{"formula": "BaFe4B4", "sg": "P42/n", "xc": "PBEsol", "atomic volume [Å3/atom]": 11}
{"formula": "AlO(OH)", "sg": "Pnma", "xc": "r2SCAN", "shear modulus [GPa]": 87, "elastic modulus [GPa]": 215, "experiment": "AlO(OH) (Pmn21): shear modulus = 145.2 GPa (single crystal, Brillouin scattering)"}